DFT results

With HSE06, we obtain for Pb2SnTiO6 in P4mm a theoretical largest E_g near the Fermi energy of 3.426 eV and a theoretical E_LUMO − E_HOMO of 3.426 eV. Calculations on a neutral S vacancy in MoSSe in P-6m2 (24-atom cell) with HSE06 yield a theoretical largest E_g near the Fermi energy of 0.499 eV and a theoretical E_LUMO − E_HOMO of 0.499 eV. As measured, MoSSe (Janus 1H monolayer, P3m1) has an optical gap of 1.75 eV (monolayer, 77 K, photoluminescence). Calculations on InSb3S6 in Cm with HSE06@PBE (remark: doubtful: the step to a band edge, which was taken from another method's bands, may not hold here) yield a theoretical largest E_g near the Fermi energy of 0.838 eV and a theoretical E_LUMO − E_HOMO of 0.838 eV. With LAK, we obtain for a neutral vacant In site (site 2 of 3) in ordered In0.6Al0.4P0.6As0.4 in Cm (30-atom cell) a theoretical largest E_g near the Fermi energy of 1.075 eV and a theoretical E_LUMO − E_HOMO of 0.000 eV. Calculations on an O substitutional on F in chromium difluoride in P2_1/c (under -1.2% of biaxial strain in the (100) plane, 4.17% O) with PBE0 yield a theoretical largest E_g near the Fermi energy of 2.662 eV, a theoretical E_LUMO − E_HOMO of 2.662 eV, a total spin magnetic moment of the cell of 47 μ_B and a highest spin moment of any atom of 3.108 μ_B. With PBE0@PBE, we obtain for a C substitutional on Ge in germanium monotelluride in Cm (under -1.5% of biaxial strain in the (11-20) plane, 1 in 16) a theoretical largest E_g near the Fermi energy of 0.955 eV and a theoretical E_LUMO − E_HOMO of 0.955 eV. When undoped GeTe (distorted rock salt, R3m) is measured, the band gap is 0.6 eV. With PBEsol, we obtain for a neutral vacant B site (next to 3 N) in B6PN5 in P31m (36-atom cell) (remark: doubtful: the moment doesn't fit the electron count, so bands are partly filled on this k-mesh) a theoretical largest E_g near the Fermi energy of 1.837 eV and a theoretical E_LUMO − E_HOMO of 0.000 eV. With HSE06, we obtain for ordered W0.5Mo0.5SeTe in P-6m2 (remark: doubtful: the step to a band edge, which was taken from another method's bands, may not hold here) a theoretical largest E_g near the Fermi energy of 1.248 eV and a theoretical E_LUMO − E_HOMO of 1.248 eV. Calculations on ordered Ga0.5Al0.5Sb0.25As0.75 in Fmm2 with PBEsol yield a theoretical largest E_g near the Fermi energy of 0.568 eV and a theoretical E_LUMO − E_HOMO of 0.568 eV. With r2SCAN, we obtain for an Ag substitutional on Cd in thiogallate-type cadmium aluminum selenide (1 in 5) a theoretical largest E_g near the Fermi energy of 2.086 eV and a theoretical E_LUMO − E_HOMO of 0.000 eV. Measurements on undoped CdAl2Se4 (I-4) find a band gap of 3.08 eV (13 K, optical energy gap). With PBEsol, we obtain for a Se substitutional on As (site 1 of 4) in ordered Ga0.5Al0.5As in Cm (under -0.8% of biaxial strain in the (100) plane ({0001} on the underlying hexagonal axes), 12.5% Se) a theoretical largest E_g near the Fermi energy of 0.636 eV and a theoretical E_LUMO − E_HOMO of 0.000 eV. Calculations on a neutral As-on-P antisite (site 5 of 5) in B6P5As in Cm (36-atom cell) with r2SCAN yield a theoretical largest E_g near the Fermi energy of 1.343 eV and a theoretical E_LUMO − E_HOMO of 1.343 eV. Calculations on elemental silicon in R-3m (under -2% of biaxial strain in the (111) plane) with HSE06@PBE yield a theoretical largest E_g near the Fermi energy of 0.955 eV and a theoretical E_LUMO − E_HOMO of 0.955 eV. When unstrained Si (diamond structure, Fd-3m) is measured, the band gap is 1.1 eV (0 K). With WC, we obtain for InAlCTe in R3m a theoretical largest E_g near the Fermi energy of 0.533 eV and a theoretical E_LUMO − E_HOMO of 0.533 eV. Calculations on a S substitutional on N (site 6 of 8) in ordered Ge0.5Si2.5N4 in Pm (1 in 24) with GFN1-xTB (tight binding) yield a theoretical largest E_g near the Fermi energy of 1.181 eV and a theoretical E_LUMO − E_HOMO of 0.000 eV. With PBE0@PBE, we obtain for RbKSn2O3 in R-3m (under +1% of biaxial strain in the (0001) plane (on the ordered crystal's own axes)) a theoretical largest E_g near the Fermi energy of 2.608 eV and a theoretical E_LUMO − E_HOMO of 2.608 eV. With BLYP, we obtain for a neutral vacant Zn site in chalcopyrite ZGP in I-42d (32-atom cell) a theoretical largest E_g near the Fermi energy of 1.246 eV and a theoretical E_LUMO − E_HOMO of 0.000 eV. Measurements on undoped ZnGeP2 (chalcopyrite, I-42d) find a band gap of 2.2 eV (0 K, direct). Calculations on Ge3SSeTe in Cm (under -1.5% of biaxial strain in the (11-20) plane) with r2SCAN yield a theoretical largest E_g near the Fermi energy of 0.457 eV and a theoretical E_LUMO − E_HOMO of 0.457 eV. Calculations on a Zn substitutional on Cd in Li2CdGeSe4 in I-42m (1 in 5) with PBEsol+D3(BJ)-ATM yield a theoretical largest E_g near the Fermi energy of 1.435 eV and a theoretical E_LUMO − E_HOMO of 1.435 eV. When undoped Li2CdGeSe4 (orthorhombic) is measured, the band gap is 2.5 eV. Calculations on Cs3Rb3Cl3IBr2 in Cmm2 with HSE06 yield a theoretical largest E_g near the Fermi energy of 5.437 eV and a theoretical E_LUMO − E_HOMO of 5.437 eV. With HSE06, we obtain for a neutral S antisite on the Te site (next to 3 Sb) in a sheet of SnSb2S2Te2 (under -0.5% of biaxial strain in its plane, 28-atom cell) a theoretical largest E_g near the Fermi energy of 0.535 eV and a theoretical E_LUMO − E_HOMO of 0.535 eV. Calculations on a neutral O interstitial in low cristobalite (silicon dioxide) (24-atom cell) with HSE06@PBE yield a theoretical largest E_g near the Fermi energy of 6.860 eV and a theoretical E_LUMO − E_HOMO of 6.860 eV. Measurements on undoped SiO2 (amorphous, fused silica) find a band gap of 9.0 eV (298 K). Calculations on 2H-tungsten disulphide with PBE yield a theoretical largest E_g near the Fermi energy of 1.045 eV and a theoretical E_LUMO − E_HOMO of 1.045 eV. In the lab, it shows a band gap of 1.4 eV (layered van der Waals crystal, 300 K, ionic liquid-gated ambipolar transistor transfer curves). With PBEsol, we obtain for MgPbO2 in P4/nmm a theoretical largest E_g near the Fermi energy of 1.772 eV and a theoretical E_LUMO − E_HOMO of 1.772 eV. With LDA, we obtain for YSc2InN4 in P2/m a theoretical largest E_g near the Fermi energy of 0.672 eV and a theoretical E_LUMO − E_HOMO of 0.672 eV. With PBEsol, we obtain for ordered Sn0.25Si0.75C in P3m1 a theoretical largest E_g near the Fermi energy of 0.965 eV and a theoretical E_LUMO − E_HOMO of 0.965 eV. Calculations on In substituting for Zn (site 1 of 5) in Zn5Se2Te3 in Cm (1 in 15) with PBE yield a theoretical largest E_g near the Fermi energy of 0.594 eV and a theoretical E_LUMO − E_HOMO of 0.000 eV. Calculations on SnSi3 in P3m1 with mBJ yield a theoretical largest E_g near the Fermi energy of 0.576 eV and a theoretical E_LUMO − E_HOMO of 0.576 eV. With revTPSS, we obtain for a neutral Cd vacancy (site 7 of 8) in Cd8Se7Te in P1 (32-atom cell) a theoretical largest E_g near the Fermi energy of 0.796 eV and a theoretical E_LUMO − E_HOMO of 0.000 eV. With PBE, we obtain for Zr2SiGeO8 in C2 a theoretical largest E_g near the Fermi energy of 4.096 eV and a theoretical E_LUMO − E_HOMO of 4.096 eV. With HSE06@PBE, we obtain for ordered GaAl0.5In0.5O3 in R3 a theoretical largest E_g near the Fermi energy of 4.344 eV and a theoretical E_LUMO − E_HOMO of 4.344 eV. Calculations on a neutral Se antisite on the S site (site 1 of 2) in ordered InTe0.25Se0.5S0.25 in P3m1 (48-atom cell) with HSE06@PBE yield a theoretical largest E_g near the Fermi energy of 0.754 eV and a theoretical E_LUMO − E_HOMO of 0.754 eV.